Calculated properties

eta-AuSn4 in Ccce, orthorhombic (+0.8% (010) biaxial strain) was studied in DFT-r2SCAN, where its computed bandgap energy equals 0.00 eV.

Within DFT-PBEsol, Au2Ni4In2BC in I4/mmm, tetragonal (remark: without LO-TO splitting) is found to have a highest phonon wavenumber at q = 0 (without LO–TO splitting) of 713 1/cm.

Sc3FeO in Pm-3m, cubic (-0.5% (111) biaxial strain) was studied in r2SCAN+rVV10, where its mean density of states in a window of roughly ±0.2 eV centred on EF equals 0.932 states/eV per atom, its electron spin polarization in an energy window around EF equals 40.91 %, its largest single-site spin moment (m_max) equals 2.852 μ_B, its E_strained − E_unstrained equals 0.529 meV atom⁻¹ and its mean in-plane stress (negative in compression) equals -1.119 GPa.

Within GW (G0W0 from r2SCAN), SrMg2Bi2 in I4/mmm, tetragonal is found to have a computed bandgap energy of 0.56 eV.

CsGeSbBr6 in P312, trigonal was studied in PET-OMAD-S (machine-learned potential), where its elastic stiffness constant C44 equals 4.98 GPa, its ν_VRH equals 0.343, its longitudinal sound speed in the polycrystalline material equals 2.217 km/s, its transverse sound velocity vt of the polycrystalline aggregate equals 1.083 km/s and its elastic-constant Debye temperature TD equals 106.0 K.

Within DFT-PBEsol, MnIn in P6/mmm, hexagonal (uniaxial strain ε = +1% along [11-20]) is found to have a lowest Γ-point phonon frequency excluding acoustic modes (imaginary reported as negative) of 34.64 1/cm.

YLaSi2 in Amm2, orthorhombic (at the lattice parameters of CaLaSi2) was studied in DFT-PBEsol, where its dimensionless electron–phonon coupling λel-ph equals 0.337 and its 300 K electron mean free path equals 4.774 nm.

ZrTi2CuCd2 in I4/mmm, tetragonal was studied in DFT-PBEsol, where its mean density of states in a window of roughly ±0.4 eV centred on EF equals 1.122 states/eV per atom, its electron spin polarization in an energy window around EF equals -3.08 % and its largest single-site spin moment (m_max) equals 0.646 μ_B.

Within DFT-HSE06, InMnGaF6 in P312, trigonal (-1.5% (0001) biaxial strain) is found to have a unit-cell parameter a of 5.381 Å, a density of 3.856 g/cm^3 and a d_max from F to its first coordination shell of 2.116 Å.

Within HISS+SOC, PdSiTe in F-43m, cubic is found to have a volume of 21.0 Å³/atom.

Within DFT-PBEsol, LaAgSSe in R-3m, rhombohedral (remark: doubtful: the cell is unstable against strain in DFT) is found to have an elastic stiffness constant C11 of 95.56 GPa, an elastic stiffness constant C12 of 53.65 GPa, an elastic stiffness constant C13 of 48.86 GPa, an elastic stiffness constant C33 of 86.63 GPa and an elastic stiffness constant C44 of -27.86 GPa.

Rb2CaCdF6 in Fm-3m, cubic was studied in SevenNet-l3i5+D3(BJ) (machine-learned potential), where its longitudinal sound speed in the polycrystalline material equals 4.642 km/s, its transverse sound velocity vt of the polycrystalline aggregate equals 2.535 km/s and its elastic-constant Debye temperature TD equals 321.5 K.

Sn3Ge2C in I-4m2, tetragonal (+2% axial strain along [001] at fixed cross-section) was studied in PET-OMAD-S (machine-learned potential) (remark: without LO-TO splitting), where its highest phonon wavenumber at q = 0 (without LO–TO splitting) equals 449 1/cm.

Ba2SrPbS4 in P2/m was studied in DFT-r2SCAN (remark: without LO-TO splitting), where its highest phonon wavenumber at q = 0 (without LO–TO splitting) equals 237 1/cm.

CaO2 in Cmcm was studied in DFT-HSE06, where its unit-cell parameter a equals 4.605 Å, its b-axis lattice constant equals 8.132 Å, its c-axis length equals 4.584 Å, its density equals 2.789 g/cm^3, its mean NN distance equals 1.781 Å and its minimum distance from Ca to its nearest neighbors equals 2.376 Å. Experiment gives CaO2 (I4/mmm) a density of 3.23 g/cm³.

HfTaSi in Ima2, orthorhombic was studied in PET-OMat-S (machine-learned potential), where its G_Hill equals 102.9 GPa, its Hill Young's modulus EH equals 257.0 GPa, its energy difference ΔE with respect to the P4/nmm phase equals 9.02 meV atom⁻¹, its ν_VRH equals 0.249, its longitudinal sound speed in the polycrystalline material equals 4.981 km/s and its transverse sound velocity vt of the polycrystalline aggregate equals 2.880 km/s.

KNa2SbSeS3 in Cm was studied in evGW@r2SCAN, where its computed smallest valence-to-conduction band gap at the same k-point equals 4.491 eV.

RbCuS in I4/mmm, tetragonal (initial space group I-4m2) was studied in r2SCANh, where its computed bandgap energy equals 2.51 eV.

Within DFT-HSE06, ZnSc2In in Pmmm, orthorhombic is found to have a transverse sound velocity vt of the polycrystalline aggregate of 2.856 km/s and an elastic-constant Debye temperature TD of 345.0 K.

Within DFT (LDA), SrPbHf2O6 in Imm2, orthorhombic (remark: doubtful: it includes the strain energy of another functional's geometry) is found to have a formation energy per atom of -3.37 eV per atom.

Within DFT (LDA), SrMgCuSi2 in I-4m2, tetragonal (at the lattice parameters of SrMgAuSi2) is found to have a mean density of states in a window of roughly ±0.2 eV centred on EF of 0.239 states/eV per atom.

Cs2RbNa3As2 in R-3m, rhombohedral was studied in r2SCAN+SOC, where its volume equals 40.2 Å³/atom.

Within vdW-DF2, ZnGa4P4S in R3m, rhombohedral (+1.5% biaxial strain in (11-20), no Poisson relaxation) is found to have a computed smallest valence-to-conduction band gap at the same k-point of 0.503 eV.

Within DFT-r2SCAN, GaSc4N5 in Imm2, orthorhombic is found to have a static dielectric constant of 12.1.

Sn3Si7 in I-4m2, tetragonal (external pressure of 1 GPa) was studied in HISS (remark: doubtful), where its computed smallest valence-to-conduction band gap at the same k-point equals 0.240 eV.

Zr2RuIn in P4/mmm, tetragonal (external pressure of 16 GPa) was studied in vdW-DF2, where its computed bandgap energy equals 0.00 eV.

Al5P2As2Sb in Imm2, orthorhombic was studied in DFT-r2SCAN, where its density equals 3.373 g/cm^3, its mean NN distance equals 2.426 Å, its unit-cell parameter a equals 4.027 Å, its b-axis lattice constant equals 20.19 Å, its c-axis length equals 5.673 Å and its mean Al-site bond distance (CN = 4) equals 2.468 Å.

ilmenite-type zinc metasilicate (external pressure of 10 GPa) was studied in DFT-PBEsol, where its static dielectric constant equals 11.5.

MnO in P63mc (on the lattice of CdO) was studied in DFT-r2SCAN, where its mean NN distance equals 2.189 Å and its mean Mn-site bond distance (CN = 4) equals 2.196 Å.

Within DFT-r2SCAN, BaMgSb in I4/mmm, tetragonal is found to have a lowest Γ-point phonon frequency excluding acoustic modes (imaginary reported as negative) of 52.28 1/cm.

Within SevenNet-0 (machine-learned potential), Mg2Sc2Cu in I4/mmm, tetragonal (-1.5% axial strain along [100] at fixed cross-section) (remark: without LO-TO splitting) is found to have a highest phonon wavenumber at q = 0 (without LO–TO splitting) of 215 1/cm.

Within DFT (LDA), tellurobismuthite (bismuth(III) telluride) (remark: without LO-TO splitting) is found to have a highest phonon wavenumber at q = 0 (without LO–TO splitting) of 141 1/cm. Measurements on it find a highest zone-centre phonon of 133 cm⁻¹ (rhombohedral, 300 K, Raman).